DFT results

crystal, space group, case, method, remark, top optical phonon [cm-1], experiment
Bi1 Rb1 Se1 Te1, "R3m, #160", -, r²SCAN, without LO-TO splitting, 143, -
As2 La1 Mg1 Ni2, "P-3m1, #164", -, HSE06, without LO-TO splitting, 280, -
Fe1 Ga1 La2 O6, "R-3, #148", -, HSE06, not the ground state; without LO-TO splitting, 718, -
ordered InAs0.25P0.25Sb0.5, "I-4, #82", +2% [001] uniaxial strain, MACE-MPA-0+D3(BJ) (machine-learned potential), without LO-TO splitting, 310, -
AlB2-type ZrB2, P6/mmm, +3% shear strain between [0001] and [1-100], PBEsol, without LO-TO splitting, 786, -
Br2 Cl1 Y1, "C2/m, #12", -, rVV10, without LO-TO splitting, 253, -
wolframite-type nickel molybdate, -, "biaxial ε∥ = -3%, (001) plane", PBEsol, not the ground state; without LO-TO splitting, 796, "unstrained NiMoO4 (P2/c): highest zone-centre phonon 852 cm⁻¹ (polycrystal, 295 K, Raman spectroscopy)"
Al2 Ga3 In1 Sb6, "Pmm2, #25", -, PET-OMAD-S (machine-learned potential), without LO-TO splitting, 319, -
BeZn3STe3, R3m, -, r²SCAN, without LO-TO splitting, 424, -
ordered Mg0.5Cd0.5PtIn, "P-4m2, #115", -, PBEsol, without LO-TO splitting, 244, -
Ga1 Mg1 Ti1 Zn1, "Pmmm, #47", -, HSEsol, without LO-TO splitting, 334, -
Ni2 Si2 Ta1, "I4/mmm, #139", -, PBEsol, without LO-TO splitting, 562, -
In1 Ta3, "P4/mmm, #123", "biaxial ε∥ = -1.2%, (100) plane", HSE06, without LO-TO splitting, 189, -
Ca3 O1 Si1, "Imma, #74", "biaxial ε∥ = +2%, (001) plane", PET-MAD-S 1.6 (machine-learned potential), without LO-TO splitting, 388, -
ordered Ge0.4Sn0.6, "R3m, #160", "biaxial ε∥ = +4.5%, (0001) plane", PBEsol, without LO-TO splitting, 211, -
wurtzite MgTe, P63mc, +4.5% shear strain between [11-20] and [0001], r²SCAN, without LO-TO splitting, 265, -